Nb3 Se8 Ta1 (No. 10), under biaxial strain of +0.5% in the (100) plane
functional: DFT-PBEsol
atomic volume: 21.4 Å^3/atom

H6 La1 Nd1 (No. 166)
functional: DFT (LDA)
atomic volume: 9.6 Å^3/atom

In2GaAlSe6 (R3), +3% uniaxial strain along [0001]
functional: DFT-PBE
atomic volume: 24.5 Å^3/atom

C1 Ti1 Zr2 (No. 194), under biaxial strain of +1.6% in the (0001) plane
functional: DFT-PBEsol
atomic volume: 17.2 Å^3/atom

Re1 Se4 W1 (No. 11), at p = 6 GPa
functional: vdW-DF-cx
atomic volume: 18.9 Å^3/atom

Al1 In1 O3 (No. 221)
functional: revTPSS
atomic volume: 10.0 Å^3/atom

Er1 O4 Ta1 (No. 119)
functional: MACE-MPA-0 (machine-learned potential)
atomic volume: 14.8 Å^3/atom
lab value: Er1 O4 Ta1 (P2/c): volume 12.17 Å³/atom (diffraction)

Y2Sc2InN5 (C2/m)
functional: MACE-MPA-0 (machine-learned potential)
atomic volume: 13.1 Å^3/atom

Ge1 O8 Si2 Zr1 (No. 160)
functional: rigid-ion Morse (force field)
atomic volume: 21.5 Å^3/atom

CoNiSi4 (Imma)
functional: DFT-PBE
atomic volume: 13.0 Å^3/atom

In4AlSb5 (R3m)
functional: optB88-vdW
atomic volume: 35.5 Å^3/atom

Bi1 Nb1 O4 (No. 65)
functional: DFT-PBEsol
atomic volume: 14.0 Å^3/atom
lab value: Bi1 Nb1 O4 (P-1): volume 13.55 Å³/atom (diffraction)